Compound & Symmetry & Case & Theory & Volume [Å^3/atom] & experiment \\
\hline
Fe2Ni5Pd5 & Pmm2 & Pmm2 ordering, 67% unlike pairs & PET-OMat-S (machine-learned potential) & 13.0 & - \\
BSiSbN4 & R3 & - & DFT-LDA & 14.7 & - \\
CaAl2As2 & R-3m & - & r2SCAN meta-GGA & 23.3 & - \\
La4PdO7 & C2/m & - & GGA-PBEsol & 15.0 & volume 15.51 Å³/atom (diffraction) \\
Fr3RbCu4 & Pmmm & - & GGA-PBEsol & 35.9 & - \\
Fe2Co2Al3Si & P4/mmm & +1% uniaxial strain along [001] & SevenNet-0 (machine-learned potential) & 11.4 & - \\
CaCdO2 & P4/mmm & - & GGA-PBEsol & 13.3 & - \\
CIN & R3m & - & DFT-LDA & 22.6 & - \\
Sc4FePd2Zn & R-3m & - & PET-OMat-S (machine-learned potential) & 17.6 & - \\
LiHf2Cl6 & P-31m & 0.5 GPa & OFR2 & 20.5 & - \\
SrAuBi & P-6m2 & - & r2SCAN meta-GGA & 30.7 & SrAuBi (P63/mmc): volume 28.80 Å³/atom (diffraction) \\
CuAl2-type Cr2B & - & under uniaxial strain of +2% in the [001] direction & revTPSS & 9.2 & unstrained Cr2B (I4/mcm): volume 9.67 Å³/atom (diffraction) \\
SrAl2O4 & P21 & - & MACE-MPA-0+D3(BJ) (machine-learned potential) & 13.9 & volume 13.71 Å³/atom (diffraction) \\
PbSn2Mg2Te5 & I4mm & under uniaxial strain of +2% in the [110] direction & GGA-PBEsol & 30.3 & - \\
Pd3Te8 & R-3 & 8 GPa & MS0 & 22.3 & - \\
Xe & P63/mmc & - & PBEsol+D3 & 53.5 & - \\
ψ-Au3In2 & - & - & GGA-PBEsol & 20.6 & - \\
ordered Hf1.5Ti0.5Pt3 & Amm2 & -0.5% equibiaxial strain in (001) & PET-OMat-S (machine-learned potential) & 17.3 & - \\
MoCo & Pmma & - & HSE06 hybrid DFT & 12.4 & - \\
Zr2IrCo & R-3m & - & HSE06 hybrid DFT & 17.4 & - \\
VMo2 & P-3m1 & - & r2SCAN meta-GGA & 14.9 & - \\
HfPt2Se3Te3 & Cm & - & rev-vdW-DF2 & 25.6 & - \\
plattnerite (PbO2) & - & - & GGA-PBEsol & 14.2 & volume 13.87 Å³/atom (diffraction) \\
ordered Ga0.2In0.8P0.4As0.6 & R3m & - & PET-OMat-S (machine-learned potential) & 27.2 & - \\